1. SiGe (P-3m1): PET-OMat-S (machine-learned potential) volume per atom 22 Å3/atom
2. Na2Te (Fm-3m): GGA-PBE volume per atom 33 Å3/atom [experiment: volume = 32.42 Å³/atom (diffraction)]
3. AlB2-type MgB2 (P6/mmm), -0.5% uniaxial strain along [11-20]: GGA-PBEsol volume per atom 9 Å3/atom [experiment: unstrained MgB2 (P6/mmm): volume = 9.68 Å³/atom (diffraction)]
4. double perovskite Ba2MgWO6 (Fm-3m), at 5 GPa: BLYP volume per atom 14 Å3/atom [experiment: Ba2MgWO6 (Fm-3m) at ambient pressure: volume = 13.35 Å³/atom (diffraction)]
5. delta-tungsten monocarbide, under biaxial strain of +2% in the (0001) plane: SevenNet-0 (machine-learned potential) volume per atom 11 Å3/atom [experiment: unstrained WC (P-6m2): volume = 10.38 Å³/atom (300 K, diffraction)]
6. Na2HgO2 (I4/mmm), at 5 GPa: GGA-PBEsol volume per atom 14 Å3/atom [experiment: Na2HgO2 (I4/mmm) at ambient pressure: volume = 15.58 Å³/atom (diffraction)]
7. B1 barium monosulfide: GGA-PBEsol volume per atom 32 Å3/atom [experiment: volume = 32.58 Å³/atom (diffraction)]
8. rock-salt lead monoselenide (Fm-3m, no. 225): GGA-PBE volume per atom 30 Å3/atom [experiment: volume = 28.71 Å³/atom (diffraction)]